Calculated properties

According to r2SCAN, of the electrons alone, at long wavelengths, SbAsO4 (P21/m) has an optical birefringence of 0.263 and a refr. index of 1.967.
According to r2SCAN, of the electrons alone, at long wavelengths, Na5SbS4I2 (Amm2) has an optical birefringence of 0.063 and a refr. index of 1.866.
At the r2SCAN, of the electrons alone, at long wavelengths level, LiAlS2 (Pna21) shows an optical birefringence of 0.033 and a refr. index of 2.002.
According to r2SCAN, of the electrons alone, at long wavelengths, orthorhombic BrGeI (Pnma) has an optical birefringence of 0.297 and a refr. index of 2.607.
At the r2SCAN, of the electrons alone, at long wavelengths level, 2H-WS2 (P63/mmc) shows an optical birefringence of 1.311 and a refr. index of 3.264. Measurements on it find a size of the birefringence of 1.31 (roughly, optically negative, for light of 1,550 nm, by spectroscopic ellipsometry, on exfoliated multilayer flakes) and a refractive index of 3.75 (at 1550 nm, in the basal plane, spectroscopic ellipsometry).
According to r2SCAN, of the electrons alone, at long wavelengths, monoclinic Hg$_{2}$S$_{8}$Sn$_{3}$ (C2/m) has an optical birefringence of 0.436 and a refr. index of 2.779.
According to r2SCAN, of the electrons alone, at long wavelengths, rhombohedral Bi$_{2}$Cs$_{2}$PbTe$_{5}$ (R3m) has an optical birefringence of 1.039 and a refr. index of 3.349.
At the r2SCAN, of the electrons alone, at long wavelengths level, BiAsTe2Se (R3m) shows an optical birefringence of 1.386 and a refr. index of 5.447.
According to r2SCAN, of the electrons alone, at long wavelengths, NaAuTe (P21/m) has an optical birefringence of 0.728 and a refr. index of 2.602.
According to r2SCAN, of the electrons alone, at long wavelengths, tetragonal C$_{4}$O$_{4}$Zn (I-4) has an optical birefringence of 0.538 and a refr. index of 1.873.
At the r2SCAN, of the electrons alone, at long wavelengths level, orthorhombic BaHfSe$_{2}$Te (Pnma) shows an optical birefringence of 0.170 and a refr. index of 3.253.
According to r2SCAN, of the electrons alone, at long wavelengths, orthorhombic ClFSn (Pnma) has an optical birefringence of 0.060 and a refr. index of 1.977.
According to HSE06, of the electrons alone, at long wavelengths, orthorhombic CaO$_{2}$ (Pnma) has an optical birefringence of 0.104 and a refr. index of 1.725. As measured, CaO2 (tetragonal, I4/mmm) has a refractive index of 1.895 (at 589 nm).
According to HSE06, of the electrons alone, at long wavelengths, tetragonal ordered LiGa$_{0.5}$Al$_{0.5}$Si (P-4m2) has an optical birefringence of 0.007 and a refr. index of 3.850.
At the HSE06, of the electrons alone, at long wavelengths level, PO2 (Fdd2) shows an optical birefringence of 0.090 and a refr. index of 1.568.
At the r2SCAN, of the electrons alone, at long wavelengths level, RuPdP4 (P21) shows an optical birefringence of 0.109 and a refr. index of 4.955.
At the r2SCAN, of the electrons alone, at long wavelengths level, PbSb2O6-type CaO$_{6}$Sb$_{2}$ shows an optical birefringence of 0.178 and a refr. index of 1.836.
According to r2SCAN, of the electrons alone, at long wavelengths, rhombohedral ordered Na$_{0.5}$Li$_{0.5}$F (R3m) has an optical birefringence of 0.001 and a refr. index of 1.345.
According to r2SCAN, of the electrons alone, at long wavelengths, trigonal Pd$_{2}$RbSe$_{3}$ (P-3m1) has an optical birefringence of 1.507 and a refr. index of 3.210.
At the HSE06, of the electrons alone, at long wavelengths level, elpasolite F$_{6}$InNaRb$_{2}$ shows an optical birefringence of 0.000 and a refr. index of 1.420.
At the r2SCAN, of the electrons alone, at long wavelengths level, orthorhombic BrFSn (Aem2) shows an optical birefringence of 0.244 and a refr. index of 2.184.
At the r2SCAN, of the electrons alone, at long wavelengths level, AcAgO2 (R-3m) shows an optical birefringence of 0.047 and a refr. index of 2.056.
At the r2SCAN, of the electrons alone level, tetragonal Cl$_{4}$ILi (P4/n) shows an optical birefringence of 0.522 and a refr. index of 1.924.
According to HSE06, of the electrons alone, at long wavelengths, Tl2Mg(CO3)2 (R-3m) has an optical birefringence of 0.179 and a refr. index of 1.760.